r2SCAN+U run on CoGaAl2O6 (space group R3) finished: bulk modulus = 253 GPa
r2SCAN+rVV10 run on NaBiMn2O6 (space group R3) finished: bulk modulus = 110 GPa
DFT-PBE run on lutetium oxide (space group R-3c) finished: bulk modulus = 150 GPa [measured: Lu2O3 (Ia-3): bulk modulus 161 GPa (powder, sonic resonance)]
DFT-PBE run on CoAlF6 (space group Fm-3m) finished: bulk modulus = 95 GPa
DFT (r2SCAN) run on Cs2SiAs2 (space group Ibam) finished: bulk modulus = 18 GPa
DFT (r2SCAN) run on NaSrN (space group P-62m) finished: bulk modulus = 59 GPa
DFT (r2SCAN) run on Ta2As (space group Pnma) finished: bulk modulus = 206 GPa
DFT (r2SCAN) run on NaLa(CO3)2 (space group Pmc21) finished: bulk modulus = 76 GPa
DFT (r2SCAN) run on ThOs2Ge2 (space group P4/nmm) finished: bulk modulus = 188 GPa
DFT (r2SCAN) run on CsBaAl2Si2 (space group P-3m1) finished: bulk modulus = 40 GPa
DFT (r2SCAN) run on Na2CaCl4 (space group Imma) finished: bulk modulus = 23 GPa
DFT (r2SCAN) run on LiLuIn (space group P6_3/mmc) finished: bulk modulus = 51 GPa
DFT (r2SCAN) run on TaV2PN (space group Cmcm) finished: bulk modulus = 252 GPa
r2SCAN+rVV10 run on CdZn2F6 (space group R-3) finished: bulk modulus = 46 GPa
DFT-PBE run on TiCu (space group Pmma) finished: bulk modulus = 127 GPa
DFT (r2SCAN) run on Cu3Al2 (space group P-3m1) finished: bulk modulus = 124 GPa